Crystal & Space group & experiment & Method & Result \\
\hline
VRh6Al & P4/mmm & - & DFT (r2SCAN) & d_NN(Rh–Rh) 2.65 Å; shortest V–Rh distance 2.66 Å; shortest Rh–Al distance 2.68 Å \\
hexagonal KNbSe₂ & P6₃/mmc & volume 22.34 Å³/atom (diffraction) & DFT (r2SCAN) & volume per atom 22.9 Å³/atom \\
Rb2KCuO2 & Pnnm & - & DFT (r2SCAN) & energy above the convex hull 45 meV/atom; crystal binding energy relative to isolated atoms 3.10 eV per atom; calculated density 3.72 g/cm3 \\
tetragonal Ba₂NiF₆ & I4/mmm & - & r2SCAN+U & hole eff. mass (ab plane) 10 mₑ; m_h* (∥ c) 42 mₑ \\
Li3CeU2S6 & C2/m & - & hybrid DFT (HSE06) & calculated VBM–CBM gap 0.28 eV \\
orthorhombic Ag₂TaNbO₆ & P2₁2₁2 & - & DFT (r2SCAN) & per-atom electron population of the occupied Ag(4d) states 9.9; band center ε_4d − E_VBM of occupied Ag states -1.27 eV; per-atom electron population of the occupied Ta(5d) states 2.4; band center ε_5d − E_VBM of occupied Ta states -4.53 eV; per-atom electron population of the occupied Nb(4d) states 2.5; band center ε_4d − E_VBM of occupied Nb states -4.54 eV \\
tetragonal V₂Rh₂Pd & P4/mbm & - & DFT (r2SCAN) & product of resistivity and electron mean free path along the least favourable axis 32.5 ×10⁻¹⁶ Ω m² \\
orthorhombic VNiAl & Cmcm & - & DFT (r2SCAN) & d ln M/d ln V 5.41; bulk modulus of elasticity 156 GPa \\
rhombohedral Ba₂ScWO₆ & R3̄m & - & r2SCAN+U & Curie-Weiss temperature θ_CW -9.1 K \\
tetragonal TaVFe₂ & P4/mmm & - & DFT (r2SCAN) & wavelength of the reflectance dip 510 nm; reflectance at the dip 50 % \\
Cu6CmO8Cl & Fm-3m & - & DFT (r2SCAN) & formation enthalpy -1.21 eV per atom \\
K2LaIO6 & Fm-3m & - & DFT (r2SCAN) & per-atom electron population of the occupied I(5p) states 1.4; band center ε_5p − E_VBM of occupied I states -5.67 eV; per-atom electron population of the occupied O(2p) states 4.9; band center ε_2p − E_VBM of occupied O states -1.91 eV \\